Simulation summary

ordered HgGe0.5Si0.5Bi2 (space group I-4) | HSE06 hybrid DFT | calculated bandgap: 0.00 eV
ordered Ba0.5Sr0.5F2 (space group P4/mmm), SL with (m, n) = (1, 1) | revM06 | calculated bandgap: 10.11 eV
β-tin (space group I41/amd), +1% strain applied along the [001] axis | LDA+SOC | volume: 26.3 Å³/atom [measured: unstrained Sn (I41/amd): volume = 27.06 Å³/atom (298 K, diffraction)]
Ba2Ag2SeTeH2 (space group P4mm) | DFT (PBEsol) | shear modulus (VRH average): 20.49 GPa | Hill-averaged Young's modulus: 52.62 GPa | elastic constant C11: 91.36 GPa | elastic constant C12: 23.22 GPa | elastic constant C13: 33.62 GPa